First-principles data

hexagonal Ta2SiC (space group P6_3/mmc) was studied in LAK (remark: doubtful: it includes the strain energy of another functional's geometry), where its energy of formation equals -0.51 eV per atom.
Within HSE06, trigonal Mg4Cd2S3Se3 (space group P3m1) is found to have a calculated band gap of 2.49 eV.
Within HSE06, Hf2CSe (space group P63/mmc) (+0.8% biaxial strain in the (0001) plane) is found to have a density of states within about 0.2 eV of the Fermi level of 0.135 states/eV per atom.
monoclinic C6H8O5 (space group P2/c) (pressure: 1 GPa) was studied in rVV10, where its calculated smallest direct gap equals 3.024 eV.
Experiment gives C18H12AuS12 (P-1) a volume of 13.08 Å³/atom (300 K, diffraction). triclinic C18H12AuS12 (space group P-1) was studied in rVV10, where its volume equals 12.8 Å³ per atom.
W2CoPt2Ni (space group P4mm) (on the lattice of Fe2CoPt2Ni) was studied in r²SCAN, where its mean distance to the nearest neighbour equals 2.539 Å and its mean distance from the W site to its 12 nearest neighbours equals 2.683 Å.
Within r²SCAN, tetragonal CrScC2 (space group P4/nmm) is found to have an energy of formation of -0.30 eV per atom.
Within PBEsol+D3, RbNa2Cu3P2 (space group R-3m) is found to have a calculated smallest direct gap of 0.327 eV.
CaSbAsO6 (space group P-31m) was studied in HSE06 (remark: doubtful: it includes the strain energy of another functional's geometry), where its energy of formation equals -1.87 eV per atom.
monoclinic C2H8N6NiS2 (space group P2_1/c) was studied in HSE06, where its calculated smallest direct gap equals 3.327 eV.
Within r2SCAN+D3(BJ), trigonal VZr2Hf3N6 (space group P3m1) ((0001) biaxial strain, ε = -1%) is found to have a volume of 11.0 Å³ per atom.
L12 Pt3Ti (-1% [110] uniaxial strain) was studied in PBEsol+D3(BJ) (remark: doubtful), where its density of states within about 0.2 eV of the Fermi level equals 0.454 states/eV per atom and its mean Fermi velocity equals 2.545 10⁵ m/s.
Within PBEsol, orthorhombic CuMg2Sr (space group Cmcm) is found to have a volume of 24.4 Å³ per atom.
Within PET-OMat-S (machine-learned potential), 3R-GaCuO2 (+1.5% [11-20] uniaxial strain) is found to have an energy relative to the unstrained cell of 1.318 meV/atom and a uniaxial stress, positive in tension of 2.473 GPa.
In the lab, Nb2O5 (phase not stated) shows an electron mass of 3 m_e (density-of-states). Within GLLB-SC, B-Nb2O5 is found to have a mean electron mass of 1.55 electron masses.
Within HSEsol, tetragonal TbMg4La3 (space group P4/mmm) is found to have a net moment of 0.84 μB per atom.
SiSb4S7 (space group P-3m1) was studied in r2SCAN+rVV10, where its elastic constant C33 equals 43.60 GPa, its elastic constant C44 equals 19.54 GPa and its Poisson's ratio (Hill average) equals 0.238.
Within PBEsol, orthorhombic CoV2Ti (space group Immm) is found to have a density of states within about 0.2 eV of the Fermi level of 0.975 states/eV per atom, a mean Fermi velocity of 2.680 10⁵ m/s, a shear modulus (Hill average) of 69.43 GPa, a Young's modulus (Hill average) of 186.3 GPa, a Poisson's ratio (Hill average) of 0.342 and a longitudinal speed of sound in a polycrystal of 6.531 km/s.
In experiments on unstrained Zn2GeO4 (R-3), the highest zone-centre phonon is 802 cm⁻¹ (micro-Raman). Within PBEsol, willemite-type Zn2GeO4 (-2% [0001] uniaxial strain) (remark: without LO-TO splitting) is found to have a top optical phonon of 776 cm⁻¹.
tetragonal In4HgPd (space group P4/mmm) was studied in r²SCAN, where its density of states within about 0.4 eV of the Fermi level equals 0.331 states/eV per atom.
Within MACE-MPA-0 (machine-learned potential), rhombohedral Mg4NiGdGe2 (space group R-3m) is found to have a bulk modulus of 53 GPa.
hexagonal AlGaRh2Ti2 (space group P-6m2) was studied in PBEsol, where its bulk modulus equals 178 GPa.
Within PBEsol, rhombohedral Pd6Se (space group R-3m) (-2% [1-100] uniaxial strain) is found to have an energy relative to the unstrained cell of 0.317 meV/atom and a uniaxial stress, positive in tension of -0.594 GPa.
Sc6TeSe (space group Amm2) (+3% biaxial strain in the (001) plane) was studied in PBEsol (remark: doubtful: the average over energy may be far from the value at the Fermi level itself, and can even change the other way), where its density of states within about 0.2 eV of the Fermi level equals 1.232 states/eV per atom.